2H-silicon carbide (P6₃mc) ([0001] axis strained uniaxially by -1.2%) was studied in DFT (PBEsol), where its calculated bandgap energy equals 2.18 eV. In experiments on unstrained SiC (P63mc), the band gap is 3.33 eV (optical).

Within GFN1-xTB (tight binding), germanium carbide (R3̄m) ([11̄00] axis strained uniaxially by +3%) is found to have an atomic volume of 13.2 Å3/atom.

Within PET-OMAD-S (machine-learned potential), hcp magnesium metal (+3% biaxial strain parallel to (0001)) is found to have an atomic volume of 23.4 Å3/atom. Experimentally, unstrained Mg (P63/mmc) has a volume of 23.24 Å³/atom (diffraction).

Within r2SCAN meta-GGA, Sr1 Zn5 (P6/mmm) is found to have an atomic volume of 18.2 Å3/atom. Experimentally, Sr1 Zn5 (Pnma) has a volume of 19.59 Å³/atom (diffraction).

Within DFT (PBEsol), C15 yttrium dialuminide is found to have a ν_VRH of 0.199, a longitudinal sound speed in the polycrystalline material of 6.514 km s⁻¹, a shear sound speed (polycrystalline) of 3.995 km s⁻¹ and a Debye temperature from elastic wave velocities of 485.1 K. In experiments on it, the Debye temperature is 473 K (MgCu2 type, calorimetric, specific heat).

A15 V₃Pt (Pm3̄n) was studied in DFT (PBEsol) (remark: doubtful), where its intrinsic resistivity at 300 K equals 149.2 uOhm cm.

Within r2SCAN meta-GGA, calcium cyanamide (R3̄m) (at 4 GPa) is found to have a calculated bandgap energy of 4.16 eV.

Al4 Sr1 (I4/mmm) (in the SrGa₄ lattice) was studied in r2SCAN meta-GGA, where its density of states within about 0.2 eV of the Fermi energy equals 0.242 states/eV per atom.

Within DFT (PBEsol), ScAlN2 (P-4m2) (+1% biaxial strain in the (001) plane) is found to have a (001) out-of-plane strain of -1.321 %.

Si4 Ta1 W1 (P4/mmm) was studied in r2SCAN meta-GGA, where its enthalpy of formation equals -0.35 eV atom⁻¹.

Within PET-OMAD-S (machine-learned potential), ZrSi2 (Cmcm) (remark: without LO-TO splitting) is found to have a highest-frequency Γ mode without LO–TO splitting of 437 cm^-1.

Within HSEsol, zinc-blende GaAs (F-43m) is found to have a calculated bandgap energy of 1.32 eV. When it is measured, the band gap is 1.43 eV (zincblende).

Within MACE-MPA-0 (machine-learned potential), In1 N2 Sc1 (R3̄m) is found to have an enthalpy of formation of -0.81 eV atom⁻¹.

Co1 Ga3 (P4/mmm) was studied in DFT (PBEsol) (remark: without LO-TO splitting), where its highest-frequency Γ mode without LO–TO splitting equals 230 cm^-1.

Within WC, ringwoodite (magnesium orthosilicate) is found to have a calculated min. direct gap of 4.847 eV. In the lab, Mg2SiO4 (forsterite, Pnma) shows a band gap of 8.7 eV (300 K, normal-incidence specular reflectance).

Pb1 S3 Ti1 (P4mm) was studied in SevenNet-0 (machine-learned potential), where its atomic volume equals 24.7 Å3/atom.